DFT results

Crystal & Space group & System & Functional & Remark & Result & expt. \\
\hline
CuPt7Ca2P3 & I-4m2 & neutral calcium vacancy defect (Vac_Ca), 26-atom simulation cell & r2SCAN & - & mean outward shift of the defect site's first shell of neighbours -0.016 Å; largest shift of a host atom 0.227 Å & - \\
IrTe5(010) surface & C2/m & 10.2-Å-thick slab & r2SCAN & - & mean distance to the nearest neighbour 2.669 Å; distance between the film's outermost nuclei 8.394 Å; shortest distance between two atoms 2.506 Å & - \\
ZnCu2GeS2Se2 & Fmm2 & neutral sulfur vacancy defect (Vac_S), 32-atom simulation cell & B1WC & - & calculated widest gap near the Fermi level 1.085 eV; calculated gap between filled and empty levels 1.085 eV & ZnCu2GeS2Se2 (alloy, I-4): band gap 1.69 eV (film, external quantum efficiency edge) \\
Mg2K2Si2O7(10-10) surface & P-31m & 4.4-Å-thick slab & PBEsol & - & surface energy 0.88 J/m² & - \\
Ni2AgCu5 & Pmm2 & - & PBEsol & - & density of states within about 0.2 eV of the Fermi level 0.514 states/eV per atom; shear modulus (Hill average) 58.58 GPa; Young's modulus (Hill average) 157.9 GPa; Poisson's ratio (Hill average) 0.348; longitudinal speed of sound in a polycrystal 5.112 km/s; transverse speed of sound in a polycrystal 2.469 km/s & - \\
RhLaGe(11-20) surface & P6_3/mmc & 6.4-Å-thick slab & MACE-MPA-0 (machine-learned potential) & - & surface energy 1.10 J/m² & - \\
CrMn2Ni & Fm-3m & - & rMS-RPBEl & doubtful & magnetic moment 1.30 μB per atom & - \\
HfTiSiGeO8 & Imm2 & - & r2SCAN & - & volume 10.0 Å³ per atom & - \\
MnNaRb2H6(11-20) surface & P-3m1 & 5.9-Å-thick slab & r2SCAN & - & ionization energy 1.88 eV & - \\
PdBaGe3(100) surface & I4mm & 9.1-Å-thick slab & r2SCAN+SOC & doubtful & density of states within about 0.2 eV of the Fermi level 0.382 states/eV per atom & - \\
Ag2MgGeS4 & Pmn2_1 & lead atom occupying a silver lattice site (Pb_Ag), 25% Pb doping & PBEsol & - & calculated widest gap near the Fermi level 0.643 eV; calculated gap between filled and empty levels 0.000 eV & - \\
CdCaBaSb2(100) surface & Cmc2_1 & 7.1-Å-thick slab & PET-OMat-S (machine-learned potential) & - & surface energy 0.59 J/m² & - \\
HfNb2Sn & P21/m & (100) surface, 12.7 Å film & PBEsol & - & surface energy 2.27 J/m² & - \\
Pd2TiHf3 & P4mm & neutral palladium vacancy defect (Vac_Pd) (8-fold site), 24-atom supercell, elemental reference states & PET-MAD-S 1.6 (machine-learned potential) & - & formation energy 2.14 eV & - \\
cubic antiperovskite Na3TeH & - & neutral interstitial copper atom (Cu_i), 40-atom supercell, elemental reference states & PBEsol & doubtful & formation energy 2.78 eV & - \\
Nb2HfC2 & C2/m & molybdenum atom occupying a niobium lattice site (Mo_Nb), on 1 of 14 sublattice sites & r2SCAN+rVV10+SOC & - & density of states within about 0.4 eV of the Fermi level 0.297 states/eV per atom & - \\